First-principles data

Co4Ni3Ga (space group I4/mmm) | PET-OMat-S (machine-learned potential) | volume 11.2 Å³/atom
C8H4P2 (space group P21/c) | rVV10 (remark: doubtful: it relaxed to a cell whose proportions differ from the given one's by over 8%) | volume 13.9 Å³/atom
TiCoNiAl (space group P4222) | MS-PBEl | volume 12.4 Å³/atom
MnCo2Ni9 (space group P4/mmm), at 4 GPa | r2SCAN (remark: doubtful) | density of states within about 0.4 eV of the Fermi level 0.919 states/eV per atom
SiO2 (silica) (space group P6322), -1.6% [0001] uniaxial strain | PBEsol | volume 16.0 Å³/atom [lab value: unstrained SiO2 (P3221): volume = 12.55 Å³/atom (diffraction)]
TaVSi2As2 (space group P4mm) | LDA | density of states within about 0.2 eV of the Fermi level 0.250 states/eV per atom
In3GaTe2Se2 (space group R3m) | PET-OMat-S+D3(BJ) (machine-learned potential) | volume 30.8 Å³/atom
CuClI (space group P-1), P-1 site ordering, fraction of unlike pairs = 54% | PBEsol+DMFT | largest lasting moment of a d shell in the paramagnet 0.015 μB | largest instantaneous moment of a d shell 0.302 μB | mass enhancement of the quasiparticles 1.002
Zn3SnSe4 (space group I-42m) | r2SCAN | formation energy -0.59 eV/atom
palmierite-type barium orthovanadate, -1% equibiaxial strain in (0001) | r2SCAN | electron effective mass 2.17 m_e
Ag2AlGaSSe3 (space group P1) | r2SCAN | volume 23.8 Å³/atom
HgZn4S3Se2 (space group Imm2), -2.4% biaxial strain in the (100) plane | PBEsol | volume 21.1 Å³/atom
ZrRuFeSn (space group P42/mmc) | r2SCAN | volume 15.9 Å³/atom
SrGeF (space group R-3m), [1-100], [11-20] shear strain component = +4.5% | r²SCAN+D3(BJ) | calculated band gap 0.65 eV
MnFe8Ni3 (space group Pmmm) | HSE06 | magnetic moment 2.63 μB/atom
B4P3Bi (space group Amm2) | r2SCAN | volume 13.6 Å³/atom
NbRuIr2 (space group P4/mmm) | r2SCAN | lattice constant a 3.885 Å | lattice constant c 3.907 Å | density 16.28 g/cm³ | mean distance to the nearest neighbour 2.747 Å
Mo2CoPtAl8 (space group R3), -1.5% biaxial strain in the (10-10) plane | EAM (force field) | energy relative to the unstrained cell 2.970 meV/atom | mean in-plane stress, positive in tension -1.979 GPa
CrFe2Ni9 (space group P4/mmm) | LDA (remark: doubtful: it includes the strain energy of another functional's geometry) | formation energy 0.01 eV/atom
Ti4SnN2 (space group Cmcm) | PBEsol | density of states within about 0.4 eV of the Fermi level 0.531 states/eV per atom
Pb6S2SeTe3 (space group Pmmm), +1.5% equibiaxial strain in (001) | r2SCAN | volume 32.1 Å³/atom
NbAg2 (space group P6/mmm) | optPBE-vdW | density of states within about 0.2 eV of the Fermi level 0.352 states/eV per atom | mean Fermi velocity 4.465 10⁵ m/s
Fe4Ni3Mn (space group Pmmm) | PET-OMat-S (machine-learned potential) | shear modulus (Hill average) 84.62 GPa | Young's modulus (Hill average) 202.6 GPa | Poisson's ratio (Hill average) 0.197 | longitudinal speed of sound in a polycrystal 5.147 km/s | transverse speed of sound in a polycrystal 3.161 km/s | elastic Debye temperature 465.1 K
KLaTi2O6 (space group Amm2), on the lattice of KLaZr2O6 | PBEsol | electron effective mass 1.98 m_e